DFT results

Within r²SCAN, a (10-12)-oriented surface of hafnium nitride (HfN) (P63/mmc, No. 194) is found to have a work function Φ of 3.58 eV. Measurements on HfN (Fm-3m) find a work function of 3.7 eV. Within HSE, PdGaGeIrTe2 (P21/c, No. 14) is found to have a calculated band gap Eg of 0.62 eV. copper thorium titanium oxide (Cu2ThTi2O7) (Pnnm, No. 58) was studied in HSE, where its calculated band gap Eg equals 2.01 eV. chalcopyrite CuGaTe2 (I-42d) (face: (0 0 1)) was studied in r²SCAN+rVV10, where its {001} Wulff area fraction equals 0.0 %. A (20-21)-oriented surface of MgPt3 intermetallic (P63/mmc, No. 194) was studied in r²SCAN, where its surface formation energy equals 1.69 J m⁻². Within r²SCAN, scandium iridium oxide (Sc5Ir2O12) (C2/m, No. 12) is found to have a crystallographic density Dx of 6.19 g/cm^3, a cohesive energy per atom of 6.34 eV per atom and an electronic DOS g(EF) of 0.221 per eV per atom. SrLiOF (Pnma, No. 62) was studied in r²SCAN, where its net spin moment equals 0.00 μB per atom. monoclinic WO3 (P21/c, No. 14) was studied in r²SCAN, where its mean atomic volume equals 13.4 Å3/atom. In experiments on it, the volume is 13.22 Å³/atom (diffraction). Within DD-r²SCANH with spin-orbit coupling, CsAlW2O8 (Cmcm) is found to have a difference between the lowest direct and fundamental band gaps (E_dir − Eg) in DD-r2SCANH of 0.11 eV. The neutral point defect V_O in copper scandium oxide (CuScO3) (Pnma, No. 62) was studied in r²SCAN, where its ΔM_tot per vacancy equals 0.00 μ_B. Within r²SCAN, the neutral point defect V_Mg in KMgBi intermetallic (Pnma, No. 62) (μ_Mg at the Mg-rich limit) is found to have a defect formation energy of 2.07 eV. A (211)-oriented surface of scandium hafnium oxide (Sc2HfO5) (P-1, No. 2) (against: GaAs) was studied in band alignment (HSE06, as a correction to r²SCAN) (remark: about 0.3 eV less on a face of like energy), where its Ev(GaAs) − Ev at the HSE06 level equals 2.23 eV. Within r²SCAN+rVV10, a (001)-oriented PtSr2BaBO2N surface (P4/nmm, No. 129) is found to have a surface formation energy of 0.55 J m⁻². Sc3Rh2Pt7 intermetallic (P4/mmm, No. 123) was studied in r²SCAN, where its G equals 104 GPa and its tensile modulus equals 269 GPa. Within r²SCAN, the (010) surface of MnNiRh2Ga2 (Immm) is found to have a surface formation energy of 1.70 J m⁻². barium palladium germanide (Ba2Pd3Ge) (R-3m, No. 166) was studied in r²SCAN, where its bulk modulus K equals 73 GPa.